First-principles data

Calculations on GeSiO4 (C2) (at 6 GPa) with GGA-PBE yield a largest Si–ligand distance in the first coordination shell of 1.639 Å and a change in cell volume of -16.62 %. With PET-OMat-S (machine-learned potential), we obtain for C4 Hf2 W1 Zr1 (C2/m, no. 12) a softest optical mode frequency at q = 0 (negative if unstable) of 93.68 cm^-1. Calculations on Pt1 S4 Zr1 (P2/m, no. 10) (-3% (100) biaxial strain) with rev-vdW-DF2 (remark: doubtful) yield an electron effective mass m* of 0.65 m_e. With GW (G₀W₀@PBE), we obtain for wurtzite AlAs a calculated smallest direct gap of 2.439 eV. Measurements on AlAs (zincblende, F-43m) find a smallest direct gap of 3.14 eV (300 K, transmission). With HSEsol, we obtain for 2H-CuGaO<sub>2</sub> a calculated smallest direct gap of 3.792 eV. As measured, CuGaO2 (Pna21) has a band gap of 1.47 eV (powder, diffuse reflectance absorption edge). Calculations on Cu1 Ge1 Mg2 O4 (Cm, no. 8) ([001] axis strained by +1.5%, remaining dimensions unchanged) with rev-vdW-DF2 yield a density of electronic states g(E) within roughly 0.2 eV on either side of the Fermi level of 0.339 states/eV per atom, a strain energy of 0.755 meV per atom and a uniaxial stress σ (positive in tension) of 1.860 GPa. Calculations on Co2 Fe1 (I4/mmm, no. 139) with DFT-LDA yield a density of electronic states g(E) within roughly 0.2 eV on either side of the Fermi level of 0.817 states/eV per atom, a mean Fermi speed of 3.667 10⁵ m/s, a DOS spin polarization near E<sub>F</sub> of -52.92 % and a largest atomic spin magnetic moment of 2.549 μ_B. With GGA-PBEsol, we obtain for Al1 As1 In1 P1 (P3m1, no. 156) a compression modulus of 68 GPa. With PBEsol0, we obtain for lead-tin yellow type I (Pb<sub>2</sub>SnO<sub>4</sub>) (P4<sub>2</sub>/mbc, no. 135) (-2.4% (100) biaxial strain) a calculated smallest direct gap of 3.932 eV. With GW (G₀W₀@PBE), we obtain for zinc-blende BP (F-43m) (-1.2% biaxial strain in the (110) plane) a calculated bandgap of 1.78 eV. Experiment gives unstrained BP (zinc blende, F-43m) a band gap of 2.0 eV. Calculations on S4 Se4 Sn3 Zr1 (P3m1, no. 156) (+1.2% (0001) biaxial strain) with PET-MAD-S 1.6+D3(BJ) (machine-learned potential) yield a mean atomic volume of 24.8 Å³ per atom. With GGA-PBEsol, we obtain for alpha-quartz SiO2 (P3221) a calculated bandgap of 5.70 eV. Experiment gives it a band gap of 8.9 eV (α-quartz). With GGA-PBE, we obtain for a free-standing 2D crystal of ordered WS<sub>0.5</sub>Se<sub>1.5</sub> a formation energy of -0.63 eV/atom. Calculations on ordered MnSi<sub>0.25</sub>Ge<sub>0.75</sub> (R3, no. 146) with PET-OMat-S (machine-learned potential) yield a softest optical mode frequency at q = 0 (negative if unstable) of 134.4 cm^-1. With PET-MAD-S 1.6 (machine-learned potential), we obtain for Sb2 Ti3 W3 (R32, no. 155) a formation energy of -0.18 eV/atom. Calculations on Ag2 Nb1 O6 Ta1 (R3, no. 146) with MACE-MPA-0 (machine-learned potential) yield a G<sub>H</sub> of 39.19 GPa, an E<sub>Hill</sub> of 106.3 GPa, a second-order elastic constant C<sub>11</sub> of 202.1 GPa, a second-order elastic constant C<sub>12</sub> of 103.3 GPa, a second-order elastic constant C<sub>13</sub> of 82.73 GPa and a second-order elastic constant C<sub>33</sub> of 176.9 GPa. With DFT-LDA, we obtain for γ-MgH<sub>2</sub> (input cell of Pbcn symmetry) (remark: doubtful: it includes the strain energy of another functional's geometry) a formation energy of -0.31 eV/atom. When MgH2 (P42/mnm) is measured, the formation enthalpy is -0.258 eV/atom (from hydrogen absorption/desorption, DSC and Sieverts). With DFT-LDA, we obtain for Cd5S3Se2 (R3m) (+1% biaxial strain in the (0001) plane) a m<sub>h</sub>* (harmonic average over directions) of 0.176 m_e, a strain energy of 1.565 meV per atom and a half-trace of the in-plane stress tensor (compression negative) of 0.975 GPa. With GGA-PBEsol, we obtain for Hf1 O4 Si1 (F-43m, no. 216) (-0.8% (001) biaxial strain) a strain energy of 0.675 meV per atom and a half-trace of the in-plane stress tensor (compression negative) of -0.589 GPa. With AM05, we obtain for ZrTiNb2Si4 (Pmm2) a density of electronic states g(E) within roughly 0.2 eV on either side of the Fermi level of 0.511 states/eV per atom. With GGA-PBE, we obtain for NbAs (Fm-3m) a mean atomic volume of 18.3 Å³ per atom. In the lab, NbAs (I41md) shows a volume of 17.39 Å³/atom (diffraction). Calculations on a free-standing 2D crystal of Mo1 S1 Se1 with revPBE (remark: doubtful) yield an electron affinity of 4.46 eV. With mBJ, we obtain for caesium silver indium chloride double perovskite (+1% uniaxial deformation along [111]) an electron effective mass m* of 0.40 m_e. With DFT-LDA, we obtain for orthorhombic perovskite BaPbO<sub>3</sub> an electron effective mass m* of 0.52 m_e.